In the lab, undoped Al2SiO5 (Pnma) shows a band gap of 9.1 eV (single crystal, XPS valence edge plus core-level electron energy loss onset). Calculations on the neutral Va_Al defect (4-fold site) in sillimanite (Al2SiO5) [Pnma] (cell size N_atoms = 32) with HSE06+D3(BJ) yield a theoretical largest energy gap near the Fermi level of 4.052 eV, a theoretical ε(lowest unoccupied) − ε(highest occupied) of 2.377 eV, a net spin magnetisation per cell of 3 μ_B and a largest local spin magnetic moment μ_spin of 0.742 μ_B.

With LAK, we obtain for a 2D sheet of Pb3SnO4 [Pm] (2-layer slab) (remark: doubtful) an ionization potential (IP) of 5.08 eV.

With HSE06@PBE, we obtain for a (110)-oriented surface of KNaGeF6 [F-43m] (11.7-Å-thick slab) an EA of 2.63 eV.

With PET-OMAD-S (machine-learned potential), we obtain for MoSTe [P3m1] (remark: doubtful: it includes the strain energy of another functional's geometry) a formation energy of -0.56 eV/atom.

Calculations on CdZnO2 [Cmmm] with DFT (PBEsol) yield a cell volume per atom of 14.6 Å³ per atom.

Calculations on Tl2InGaSe4 [I-42m] with DFT (PBE) yield a cell volume per atom of 28.8 Å³ per atom.

With DFT (PBE), we obtain for KNa3H4 [Pm-3m] a Debye temperature Θ_D from the average sound velocity of 429.7 K.

With PET-OMat-S (machine-learned potential), we obtain for MoPtNi [Imm2] a Hill-averaged shear modulus G_H of 103.5 GPa and a Young's modulus (Voigt–Reuss–Hill average) of 271.9 GPa.

With PBE0@PBE, we obtain for the (11-20) surface of PbSnSTe [R3m] (4.4 Å film) a theoretical VBM–CBM gap of 2.42 eV.

With DFT (PBE), we obtain for the neutral Cu_i defect in MgHgZn2S4 [P3m1] (supercell size: 32 atoms, reference: pure elements) a defect formation enthalpy ΔH_f of 1.56 eV.

Calculations on tetragonal tungsten disilicide [I4/mmm] with DFT-LDA yield an electronic DOS in a window of about ±0.2 eV centered on the Fermi energy of 0.086 states/eV per atom.

Calculations on a (100)-oriented surface of TiVO4 [P-421m] (9.2-Å-thick slab) with DFT (PBE) yield a net magnetic moment μ of 0.17 μB/atom.

Calculations on the I_Se defect in MnSe (manganese selenide) [R-3m] (1 in every 14 substituted) with PBE+U (remark: doubtful) yield a net spin magnetisation per cell of 0.002 μ_B and a largest local spin magnetic moment μ_spin of 4.465 μ_B.

Calculations on a (010)-oriented surface of MgZn3O4 [Amm2] (4.0-Å-thick slab) with DFT (PBE) yield an E_vac − E_F of 5.59 eV.

With DFT (PBEsol), we obtain for CoRuCu2Al8 [I4/mmm] a density of 4.415 g/cc, a mean nearest-neighbour (NN) spacing of 2.452 angstrom, a unit-cell edge length a of 5.737 angstrom, a lattice parameter c of 11.49 angstrom, a mean bond length at the Ru site for 8-fold coordination of 2.494 angstrom and a mean bond length at the Co site for 8-fold coordination of 2.434 angstrom.

Calculations on the (11-20) surface of Al2NP [P3m1] (6.9 Å film) with HSE06 hybrid DFT yield an ionization potential (IP) of 5.76 eV.